Crystal, Space group, System, observed, Theory, Result
tetragonal EuRu2P2, "I4/mmm, no. 139", -, "a = 4.029, c = 10.772 Å (ThCr2Si2 type)", PBEsol, lattice parameter a 4.024 Å; unit cell dimension c 9.899 Å
monoclinic Ca2Zn3Al, "Cm, no. 8", -, -, r2SCAN, lattice parameter a 10.52 Å; unit cell dimension b 4.492 Å; unit cell dimension c 7.334 Å; β (conventional cell) 132.9 degrees
tetragonal TaSiTe, "P4/nmm, no. 129", "Br replacing Te, substitution level 1/8", -, r2SCAN+rVV10, "lattice parameter a 3.503 Å; unit cell dimension c 10.17 Å; ⟨dNN⟩ (dopant site, 4-fold coordination) 2.855 Å; relative variation of the volume per atom -0.569 %"
monoclinic KNO2, "P2_1/c, no. 14", -, "a = 4.401, b = 9.597, c = 6.982 Å (neutron powder diffraction, on the paper's own axes); KNO2 (phase not stated): density 1915 kg/m³ (298 K)", HSE06, lattice parameter a 4.578 Å; unit cell dimension b 9.570 Å; unit cell dimension c 7.302 Å; volumetric mass density 1.888 g cm⁻³; average nearest-neighbor distance 1.631 Å; β (conventional cell) 110.7 degrees
Sr2Zn4GaSn3, P-4m2, -, -, PBEsol, lattice parameter a 4.478 Å; unit cell dimension c 11.28 Å
orthorhombic TaPd2, "Immm, no. 71", "Pb replacing Pd, substitution level 1/18", -, r2SCAN, "lattice parameter a 2.854 Å; unit cell dimension b 3.930 Å; unit cell dimension c 8.473 Å; ⟨dNN⟩ (dopant site, 12-fold coordination) 2.883 Å; relative variation of the volume per atom 1.968 %"
D022 NbAl3, "I4/mmm, no. 139", "Zr replacing Al (site 1 of 2), substitution level 1/27", -, r2SCAN, "lattice parameter a 3.873 Å; unit cell dimension c 8.551 Å; ⟨dNN⟩ (dopant site, 12-fold coordination) 2.886 Å; relative variation of the volume per atom 1.737 %"
trigonal Mg3Cd3Se4Te2, "P3m1, no. 156", "Bi replacing Se (site 1 of 4), substitution level 1/16", -, r2SCAN, "lattice parameter a 4.387 Å; unit cell dimension c 21.68 Å; ⟨dNN⟩ (dopant site, 4-fold coordination) 2.836 Å; relative variation of the volume per atom 1.149 %"
monoclinic In5Sn2Bi5, "C2/m, no. 12", "Mg replacing Bi (12-fold site), substitution level 1/15", -, PBEsol, "lattice parameter a 11.48 Å; unit cell dimension b 5.017 Å; unit cell dimension c 12.78 Å; ⟨dNN⟩ (dopant site, 12-fold coordination) 3.391 Å; relative variation of the volume per atom -0.832 %"
Sr2Si3, Cmcm, -, Sr2Si3 (phase not stated): density 3.197 g/cm³ (X-ray), r2SCAN, lattice parameter a 4.775 Å; unit cell dimension b 25.68 Å; unit cell dimension c 4.015 Å; volumetric mass density 3.501 g cm⁻³; average nearest-neighbor distance 2.746 Å; average distance from Sr to its 7 nearest neighbors 3.291 Å
rhombohedral SrRh2Zn, "R-3m, no. 166", -, -, r2SCAN, lattice parameter a 4.404 Å; unit cell dimension c 15.84 Å; volumetric mass density 6.719 g cm⁻³; average nearest-neighbor distance 2.626 Å; shortest interatomic distance d_min 2.551 Å
Sr5Ca, P4/mmm, -, -, r2SCAN, lattice parameter a 4.823 Å; unit cell dimension c 13.82 Å; volumetric mass density 2.469 g cm⁻³; average nearest-neighbor distance 4.095 Å; shortest interatomic distance d_min 4.031 Å